Simulation summary

DFT (PBEsol) run on trigonal Sn2Ni2ScLa in #164 finished: density of states within about 0.2 eV of the Fermi energy = 0.490 states/eV per atom, G_Hill = 48.18 GPa, Hill Young's modulus E_H = 123.8 GPa, elastic constant C11 = 182.9 GPa, elastic constant C12 = 89.60 GPa, elastic constant C13 = 50.84 GPa
DFT (r2SCAN) run on Ba2SrCaS4 in P2/m finished: static dielectric constant ε_0 = 12.5
DFT (LDA) run on tetragonal ordered NaMgSb0.5As0.5 in #99, superlattice, 1/1 stacking finished: CBM effective mass = 0.12 m0
hybrid DFT (HSE06) run on AlBP2 in P-4m2, -0.5% biaxial strain in the (001) plane finished: computed E_g = 1.33 eV
PET-MAD-S 1.6 (machine-learned potential) run on trigonal ordered SnSi1.5Ge0.5C2 in #156 finished: G_Hill = 91.98 GPa, Hill Young's modulus E_H = 226.8 GPa, elastic constant C11 = 253.5 GPa, elastic constant C12 = 81.71 GPa, elastic constant C13 = 66.94 GPa, elastic constant C33 = 343.6 GPa
GFN1-xTB (tight binding) run on monoclinic ordered ZrSe0.75S1.25 in #8 (remark: doubtful: it relaxed to a cell whose proportions differ from the given one's by over 8%) finished: K_0 = 41 GPa
optB86b-vdW run on orthorhombic AlSc3O in #65 finished: density of states within about 0.2 eV of the Fermi energy = 0.535 states/eV per atom
hybrid DFT (HSE06) run on tetragonal RhTaNb2 in #123 finished: elastic constant C13 = 159.7 GPa, elastic constant C33 = 315.6 GPa, elastic constant C44 = 68.15 GPa, Poisson's ratio ν_H in the Hill approximation = 0.398
DFT (r2SCAN) run on MgPb3SeTe3 in R3m finished: ρ_calc = 5.714 g/cc, average nearest-neighbor distance = 2.909 Å, a = 4.366 Å, lattice parameter c = 58.49 Å, mean Pb-site bond distance (CN = 4) = 3.184 Å
hybrid DFT (HSE06) run on Ni3Zn3Al in R-3m finished: heat of formation = -0.30 eV per atom
DFT (r2SCAN) run on monoclinic ordered Fr2KI0.5Br2.5 in #8 finished: average distance between I and its 6 nearest neighbours = 3.703 Å, average distance between Br and its 6 nearest neighbours = 3.624 Å
DFT (r2SCAN) run on tetragonal IrTi2 in #139 finished: ρ_calc = 10.46 g/cc, average nearest-neighbor distance = 2.681 Å, a = 3.063 Å, lattice parameter c = 9.747 Å, mean Ir-site bond distance (CN = 8) = 2.681 Å
DFT (PBEsol) run on Si2GeGa in Cm finished: computed E_g = 0.00 eV
hybrid DFT (HSE06) run on rhombohedral SnSc2Sb in #166 finished: computed E_g = 0.00 eV
DFT (r2SCAN) run on cubic aluminium monoselenide in #225, with the lattice vectors of InSe finished: average nearest-neighbor distance = 2.931 Å, mean Al-site bond distance (CN = 6) = 2.931 Å
DFT (r2SCAN) run on orthorhombic In4IrCoSr2 in #38 finished: average distance between Co and its 9 nearest neighbours = 2.888 Å
hybrid DFT (HSE06) run on tetragonal La2ZnN2 in #139, with the lattice vectors of MgLa2N2 finished: density of states within about 0.2 eV of the Fermi energy = 0.223 states/eV per atom
DFT (PBEsol) run on tetragonal CdZn2BeTe4 in #111 finished: hole conductivity effective mass (directional harmonic mean) = 0.222 m0, G_Hill = 23.05 GPa, Hill Young's modulus E_H = 59.94 GPa, elastic constant C11 = 71.22 GPa, elastic constant C12 = 40.06 GPa
DFT (r2SCAN) run on cubic Cd2Ir in #225 (remark: doubtful: two programs disagree under PBEsol) finished: ρ_calc = 10.97 g/cc
DFT (PBEsol) run on beta-cuprous mercuric iodide, [001] axis strained uniaxially by -3% finished: E_strained − E_unstrained = 1.417 meV atom⁻¹, uniaxial stress (+ tensile, − compressive) = -0.469 GPa
DFT (LDA) run on tetragonal ZnYSr in #139 finished: density of states within about 0.2 eV of the Fermi energy = 1.559 states/eV per atom
hybrid DFT (HSE06) run on tetragonal CuSrH4 in #140 (remark: without LO-TO splitting) finished: ω_max(Γ) = 1545 1/cm
optPBE-vdW run on M-type LuTaO4 in C2/c, -1% uniaxial strain along [001] finished: mean atomic volume = 12.2 Å^3/atom; vs measured: unstrained LuTaO4 (P2/c): volume 11.92 Å³/atom (diffraction)
PET-OMAD-S (machine-learned potential) run on tetragonal AgTaHf in #129 finished: G_Hill = 51.18 GPa, Hill Young's modulus E_H = 136.2 GPa, elastic constant C11 = 170.7 GPa, elastic constant C12 = 119.0 GPa, elastic constant C13 = 110.2 GPa, elastic constant C33 = 188.3 GPa